Simulation summary

## stannite Cu2HgSnSe4, +2% biaxial strain in the (001) plane
HSE06 hybrid DFT results
calculated smallest direct gap: 0.209 eV
experiment: unstrained Cu2HgSnSe4 (stannite, I-42m): band gap = 0.17 eV (300 K, direct)

## FePt3 (P4/mmm)
DFT (PBEsol) results
mean atomic volume: 14 Å³/atom
experiment: FePt3 (Pm-3m): volume = 14.42 Å³/atom (diffraction)

## MoPd2Cu (I4/mmm)
DFT (PBEsol) results
formation energy from the elements: 0.0 eV per atom

## Hf2CoGe (P21/m)
DFT (PBEsol) results
formation energy from the elements: -0.6 eV per atom

## C13H6Cl2N3O2 (P21/c), -1.5% biaxial strain in the (001) plane
rVV10 results
calculated smallest direct gap: 0.756 eV

## Ti2TaSn (P42/mmc), +2% biaxial strain in the (001) plane, other dimensions held
DFT (PBEsol) results
electronic DOS in a window of about ±0.2 eV centered on the Fermi energy: 1.679 states/eV per atom
energy difference ΔE with respect to the unstrained lattice: 14.65 meV/atom
average in-plane normal stress (+ tensile, − compressive): 6.182 GPa

## Sc2Mn3Fe (P63/mmc)
HSE06 hybrid DFT results
electronic DOS in a window of about ±0.4 eV centered on the Fermi energy: 0.706 states/eV per atom
spin polarization P close to the Fermi level: -38.55 %
largest local magnetic moment (spin contribution): 4.128 Bohr magnetons

## VReSe4 (Cm), at 6 GPa
HSE06+D3(BJ) results
mean atomic volume: 17 Å³/atom

## HfZrCu2Ga2 (P-3m1)
r2SCAN+rVV10 results
electronic DOS in a window of about ±0.4 eV centered on the Fermi energy: 0.589 states/eV per atom

## Cs2KCrF6 (Fm-3m)
PBEsol+SOC results
magnetization M: 0.3 μB per atom

## H2TeNF5 (P21)
r2SCAN+D3(BJ) results
formation energy from the elements: -1.5 eV per atom

## C8H16N2O8S2 (P-1), at 6 GPa
DD-RSH-CAM results
calculated smallest direct gap: 6.234 eV

## AuGeSb (F-43m)
optB88-vdW results
mean atomic volume: 25 Å³/atom

## GaBN2 (P-6m2), at 4 GPa
rev-vdW-DF2 results
remark: doubtful
direction-averaged hole mass mh (harmonic mean): 0.519 m_e

## Mg4SnS3Te2 (R3m)
r2SCAN+rVV10 results
theoretical density: 4.273 g/cm3
mean nearest-neighbour distance: 2.734 Å
unit cell dimension a: 3.942 Å
lattice parameter c: 49.15 Å
⟨d⟩ from the Mg site to its 6 NNs: 2.763 Å

## ZrVS2Se2 (P-6m2)
HSE06+D3(BJ) results
electronic DOS in a window of about ±0.2 eV centered on the Fermi energy: 0.126 states/eV per atom
spin polarization P close to the Fermi level: 51.40 %
largest local magnetic moment (spin contribution): 1.330 Bohr magnetons